Calculated properties

r²SCAN gives sphalerite zinc telluride (uniaxial strain ∥ [110]: -2.4%) a theoretical density of 5.678 g/cm3, a mean NN distance of 2.630 Å, a minimum first-shell distance around Te of 2.630 Å, a longest Te bond length in the first coordination shell of 2.644 Å and a mean transverse normal strain of 0.644 %. Experiment gives unstrained ZnTe (zincblende, F-43m) a density of 5.64 g/cm³.
PBEsol gives Sn6SSe4Te in P3m1 a theoretical density of 6.192 g/cm3, a mean NN distance of 2.961 Å, an a-axis lattice constant of 4.221 Å, a length of lattice vector c of 20.64 Å and a mean radius of the first coordination shell around the tin site of 2.971 Å.
r²SCAN predicts that ordered Cd0.25Zn0.25Hg0.5S0.25Te0.75 in Amm2 has a theoretical density of 6.639 g/cm3, a mean NN distance of 2.614 Å, an a-axis lattice constant of 4.442 Å, a cell length b of 8.896 Å, a length of lattice vector c of 12.58 Å and a mean Hg–neighbor distance (4 nearest neighbors) of 2.770 Å.
r²SCAN predicts that chalcopyrite CuBS2 has a theoretical density of 4.092 g/cm3, a mean NN distance of 2.026 Å, an a-axis lattice constant of 4.988 Å, a length of lattice vector c of 9.034 Å and a mean B–neighbor distance (4 nearest neighbors) of 1.948 Å. When it is measured, a = 5.044, c = 8.947 Å (powder X-ray diffraction).
r²SCAN predicts that Ti4NiPd in P4/mmm has a theoretical density of 6.496 g/cm3, a mean NN distance of 2.673 Å, an a-axis lattice constant of 3.037 Å, a length of lattice vector c of 9.883 Å and an average Pd-site bond length (12 nearest neighbors) of 2.833 Å.
r²SCAN gives LaCuSn3 in I4mm a theoretical density of 7.361 g/cm3, a mean NN distance of 2.740 Å, an a-axis lattice constant of 4.983 Å, a length of lattice vector c of 10.15 Å and an average Cu-site bond length (5 nearest neighbors) of 2.616 Å.
r²SCAN predicts that ordered RbCd0.5Zn0.5As in P-6m2 has a theoretical density of 4.513 g/cm3, a mean NN distance of 2.934 Å, an a-axis lattice constant of 4.418 Å, a length of lattice vector c of 10.85 Å and an average As-site bond length (3 nearest neighbors) of 2.551 Å.
r²SCAN gives LiBaScAs2 in I-4m2 a theoretical density of 4.431 g/cm3, a mean NN distance of 2.825 Å, an a-axis lattice constant of 4.321 Å, a length of lattice vector c of 13.61 Å and an average As-site bond length (4 nearest neighbors) of 2.631 Å.
r²SCAN gives MgCd3Se4 in P-43m a theoretical density of 4.979 g/cm3, a mean NN distance of 2.607 Å, an a-axis lattice constant of 6.091 Å and an average Se-site bond length (4 nearest neighbors) of 2.638 Å.
r²SCAN predicts that ordered Rb0.8Cs0.2H in R-3m has a theoretical density of 2.838 g/cm3, a mean NN distance of 3.026 Å, an a-axis lattice constant of 4.292 Å, a length of lattice vector c of 52.79 Å and an average Cs-site bond length (6 nearest neighbors) of 3.140 Å.
r²SCAN gives CoTe2 in P-3m1 a theoretical density of 7.513 g/cm3, a mean NN distance of 2.542 Å, an a-axis lattice constant of 3.764 Å, a length of lattice vector c of 5.660 Å and an average Co-site bond length (6 nearest neighbors) of 2.542 Å. Experimentally, CoTe2 (P-3m1) has a = 3.784, c = 5.403 Å (CdI2 type). Experimentally, CoTe2 (marcasite, Pnnm) has a density of 8 g/cm³ (from X-ray cell).
r²SCAN predicts that ordered YPd2Al0.5Ga1.5 in Amm2 has a theoretical density of 7.623 g/cm3, a mean NN distance of 2.609 Å, an a-axis lattice constant of 5.972 Å, a cell length b of 5.937 Å, a length of lattice vector c of 10.32 Å and an average Pd-site bond length (4 nearest neighbors) of 2.488 Å.
r²SCAN predicts that Li2KInCl6 in R-3 has a theoretical density of 2.378 g/cm3, a mean NN distance of 2.586 Å, an a-axis lattice constant of 6.415 Å, a length of lattice vector c of 22.36 Å and an average K-site bond length (6 nearest neighbors) of 3.163 Å.
PBEsol gives ordered BiTe0.5S0.5 in R3m a theoretical density of 8.694 g/cm3, a mean NN distance of 2.992 Å, an a-axis lattice constant of 3.916 Å, a length of lattice vector c of 24.92 Å and an average Bi-site bond length (6 nearest neighbors) of 3.073 Å. In experiments on BiTe0.5S0.5 (ingodite, P-3m1), the density is 7.88 g/cm³ (calculated from X-ray cell).
PBEsol gives ordered Sn2CdSe0.5Te2.5 in P3m1 a theoretical density of 6.793 g/cm3, a mean NN distance of 3.037 Å, an a-axis lattice constant of 4.369 Å, a length of lattice vector c of 20.95 Å and an average Cd-site bond length (6 nearest neighbors) of 2.986 Å.
r²SCAN predicts that ordered Mg0.25Cd0.75 in Pm-3m has a theoretical density of 7.124 g/cm3, a mean NN distance of 3.100 Å, an a-axis lattice constant of 4.384 Å and an average Cd-site bond length (12 nearest neighbors) of 3.100 Å.